Simulation summary

Within r2SCAN meta-GGA, α-quartz SiO2 is found to have a magnetic moment of 0.00 μB per atom.
Within r²SCAN+rVV10, wurtz-stannite Cu2HgSiS4 is found to have a bulk modulus of 84 GPa.
spinel ZnCr2S4 (Fd-3m) was studied in r2SCAN meta-GGA, where its bulk modulus equals 96 GPa. In the lab, ZnCr2S4 (Fd-3m) shows a bulk modulus of 96 GPa (300 K, synchrotron powder XRD in a diamond anvil cell with helium).
Within r2SCAN meta-GGA, the (100) face of Cd2Sn2As3P (C2, #5) (remark: may be polar) is found to have a surface energy of 0.78 J/m².
The (101) surface of HfFeAl (Cmcm) was studied in r2SCAN meta-GGA, where its surface energy equals 2.22 J/m².
Sr2CdWO6 (P21/c) was studied in r²SCAN+U, where its magnetic moment equals 0.00 μB per atom.
Within r²SCAN+rVV10, YBiMgSe4 (P2/m, #10) is found to have a bulk modulus of 51 GPa.
Within r2SCAN meta-GGA, the (012) face of BaSrAuGe3 (Fmmm, #69) is found to have a work function of 3.28 eV.